{"formula": "ordered Hf0.5Ti0.5O2", "sg": "#47", "case": "ε_[010] = +0.75%, uniaxial", "xc": "r²SCAN", "lattice constant a [Å]": 3.090, "lattice constant b [Å]": 6.699, "lattice constant c [Å]": 6.689, "density [g/cm³]": 6.963, "mean distance to the nearest neighbour [Å]": 2.004, "shortest distance from O to its first shell of neighbours [Å]": 1.979, "measured": "unstrained Hf0.5Ti0.5O2 (Pbcn): density = 7.21 g/cm³"}
{"formula": "ordered TaAs0.5P0.5", "sg": "#187", "case": "uniaxially strained by +3% along [11-20], zero transverse strain", "xc": "SevenNet-0 (machine-learned potential)", "remark": "without LO-TO splitting", "highest zone-center phonon [cm-1]": 287}
{"formula": "C1 Ge1 Si2", "sg": "#156", "case": "biaxial ε∥ = +0.5%, (0001) plane", "xc": "GFN1-xTB (tight binding)", "density of states within about 0.4 eV of the Fermi level [states/eV per atom]": 0.100}
{"formula": "Lu1 Y1", "sg": "#221", "xc": "PBE", "formation energy [eV/atom]": 0.12}
{"formula": "stannous oxide", "case": "2D slab, uniaxial strain εxx = -1.5%, x ∥ shortest lattice vector", "xc": "r²SCAN", "electron effective mass [m_e]": 0.99}
{"formula": "Cs4HFBr2", "sg": "Cmmm", "case": "-2.4% biaxial strain in the (010) plane", "xc": "PBE", "theoretical smallest direct gap [eV]": 3.527}
{"formula": "ordered GaP0.5Sb0.5", "sg": "#156", "case": "with the lattice vectors of In2PSb", "xc": "PET-OMat-S (machine-learned potential)", "lowest optical phonon at the zone centre (negative if imaginary) [cm⁻¹]": 62.06}
{"formula": "rock-salt scandium arsenide", "xc": "PBEsol", "lattice constant a [Å]": 5.412, "density [g/cm³]": 5.022, "mean distance to the nearest neighbour [Å]": 2.706, "shortest distance from Sc to another atom [Å]": 2.706, "measured": "a = 5.48 Å (NaCl type)"}
{"formula": "C1 Hf1 N2 Nb2", "sg": "#156", "xc": "PBEsol", "density of states within about 0.2 eV of the Fermi level [states/eV per atom]": 0.393}
{"formula": "gallium(III) arsenide", "xc": "LDA", "volume [Å³/atom]": 22.5, "measured": "volume = 22.59 Å³/atom (diffraction)"}
{"formula": "ordered Na0.5Li0.5TaO3", "sg": "#146", "xc": "PBE", "remark": "doubtful", "theoretical band gap [eV]": 3.35}
{"formula": "N2 O3 Ti3", "sg": "#8", "xc": "r²SCAN", "electron effective mass [m_e]": 0.95}
{"formula": "ScCu2InO4", "sg": "P-3m1", "xc": "SevenNet-l3i5 (machine-learned potential)", "bulk modulus [GPa]": 126}
{"formula": "BaPbTi2O6", "sg": "Amm2", "xc": "PBEsol", "volume [Å³/atom]": 12.5}
{"formula": "CaCdGeP2", "sg": "P63mc", "case": "+1% uniaxial strain along [11-20]", "xc": "r²SCAN", "energy relative to the unstrained cell [meV/atom]": 0.607, "uniaxial stress, positive in tension [GPa]": 0.833}
{"formula": "In3 Lu1", "sg": "#221", "xc": "CHGNet 0.3.0 (machine-learned potential)", "longitudinal speed of sound in a polycrystal [km/s]": 2.715, "transverse speed of sound in a polycrystal [km/s]": 0.791, "elastic Debye temperature [K]": 92.45, "measured": "Debye temperature = 151 K (AuCu3 type, single crystal, Bloch-Grüneisen fit to resistivity)"}
{"formula": "α-quartz GeO2", "sg": "P3221", "xc": "revPBE", "remark": "doubtful", "hole mass (harmonic mean over directions) [m_e]": 5.032}
{"formula": "NiCu2Zn", "sg": "P4/mmm", "xc": "LDA", "remark": "doubtful", "mean Fermi velocity [10⁵ m/s]": 6.535}
{"formula": "Co7 Cu1", "sg": "#35", "xc": "EAM (force field)", "bulk modulus [GPa]": 181}
{"formula": "Ta3Al3C5", "sg": "P63/mmc", "case": "+1% uniaxial strain along [1-100]", "xc": "PBEsol", "lattice constant a [Å]": 3.264, "lattice constant c [Å]": 26.57, "density [g/cm³]": 9.318, "mean distance to the nearest neighbour [Å]": 2.083, "shortest distance from Al to its first shell of neighbours [Å]": 1.879, "longest distance from Al to its first shell of neighbours [Å]": 2.032}
{"formula": "ordered W0.5Mo0.5SeTe", "sg": "#187", "case": "biaxial ε∥ = +0.75%, (0001) plane", "xc": "PET-OMat-S+D3(BJ) (machine-learned potential)", "energy relative to the unstrained cell [meV/atom]": 1.491, "mean in-plane stress, positive in tension [GPa]": 1.432}
{"formula": "Al1 Ga2 O6 Sc1", "sg": "#146", "xc": "MACE-MPA-0 (machine-learned potential)", "lowest optical phonon at the zone centre (negative if imaginary) [cm⁻¹]": 175.0}
{"formula": "Ga1 Mg2 Ni3", "sg": "#166", "case": "uniaxially strained by +4.5% along [1-100], zero transverse strain", "xc": "PBEsol", "mean distance to the nearest neighbour [Å]": 2.521, "shortest distance from Ni to its first shell of neighbours [Å]": 2.384, "longest distance from Ni to its first shell of neighbours [Å]": 2.930}
{"formula": "C1 O4 Si1", "sg": "#3", "xc": "PBEsol", "hole mass (harmonic mean over directions) [m_e]": 3.936}